Calculated properties

* trigonal KV2HO2 [P-3m1, no. 164]: r2SCAN volume per atom 9.9 Å³/atom
* monoclinic CoBC4N4 [C2/c, no. 15]: PBEsol mass density 2.25 g/cm3
* tetragonal potassium tetrafluoroaurate [I4/mcm, no. 140], no spin: r2SCAN volume per atom 17.0 Å³/atom; vs lab value: KAuF4 (I4/mcm): volume 17.01 Å³/atom (diffraction)
* trigonal CsLuHf2O6 (cesium lutetium hafnium oxide) [P-3m1, no. 164]: r2SCAN+rVV10 net magnetization 0.00 μB/atom
* orthorhombic K3BAs2 [Immm, no. 71]: r2SCAN mass density 2.42 g/cm3, E_compound − E_competing phases 16 meV per atom, atomization energy per atom 2.90 eV atom⁻¹; vs lab value: K3BAs2 (monoclinic, C2/c): density 2.464 g/cm³ (calculated from X-ray cell)
* triclinic H2BAsO5 [P1, no. 1]: r2SCAN+rVV10 net magnetization 0.00 μB/atom
* cubic intermetallic FeCoRhZn [F-43m, no. 216]: r2SCAN volume per atom 12.4 Å³/atom
* triclinic lithium calcium borate [P-1, no. 2]: HSE06 calculated lowest direct bandgap 6.59 eV
* tetragonal LaPt2AlSi (lanthanum platinum aluminum silicide) [I4mm, no. 107]: PBE mass density 10.05 g/cm3, E_compound − E_competing phases 85 meV per atom, atomization energy per atom 5.69 eV atom⁻¹, D(EF) 0.73 per eV per atom
* monoclinic Sr2InWO6 (strontium indium tungsten oxide) [P21/c, no. 14]: r2SCAN+U mass density 7.09 g/cm3, E_compound − E_competing phases 34 meV per atom
* beta-CeIr2Si2: r2SCAN volume per atom 17.0 Å³/atom; vs lab value: CeIr2Si2 (I4/mmm): volume 17.00 Å³/atom (diffraction)
* tetragonal CsLuTe2 (cesium lutetium telluride) [I4/mcm, no. 140]: HSE06 calculated energy band gap 2.64 eV
* orthorhombic InSnCl3 (indium tin chloride) [Cmcm, no. 63]: r2SCAN+rVV10 formation energy per atom -1.09 eV atom⁻¹
* rhombohedral ScRhS3 (scandium rhodium sulfide) [R-3, no. 148]: r2SCAN formation energy per atom -1.37 eV atom⁻¹
* orthorhombic intermetallic Zr2Al3 [Fdd2, no. 43]: r2SCAN calculated energy band gap 0.00 eV
* monoclinic Be3H4F2 [C2, no. 5]: HSE06 calculated lowest direct bandgap 7.34 eV, mass density 1.13 g/cm3, E_compound − E_competing phases 48 meV per atom
* rhombohedral intermetallic Fe6InGaSn2 [R3m, no. 160]: r2SCAN formation energy per atom 0.05 eV atom⁻¹
* Na4VO4F [P21]: PBE formation energy per atom -2.27 eV atom⁻¹
* monoclinic Ag2HfSe3 (silver hafnium selenide) [C2/m, no. 12]: r2SCAN+rVV10 net magnetization 0.00 μB/atom
* LiBe3O2F3 [I-4m2]: r2SCAN net magnetization 0.00 μB/atom
* orthorhombic intermetallic TbAg3Cd3 [Fmm2, no. 42]: r2SCAN (remark: 4f moments left out) net magnetization 0.00 μB/atom
* 1:2 ordered perovskite barium cobalt tantalate: r2SCAN+U calculated energy band gap 2.88 eV
* hexagonal Tb3Nb2B10 (terbium niobium boride) [P6/mmm, no. 191], no spin: PBE mass density 7.88 g/cm3, D(EF) 0.17 per eV per atom
* tetragonal KCrCl3 (potassium chromium chloride) [I4/mcm, no. 140]: r2SCAN+U maximum local moment m_max 3.48 μB, μ_0M_s 0.38 T, spin polarization ratio at the Fermi energy (absolute value) 100 %, energetic preference for ferromagnetism over the lowest-lying alternative ordering 9 meV per magnetic atom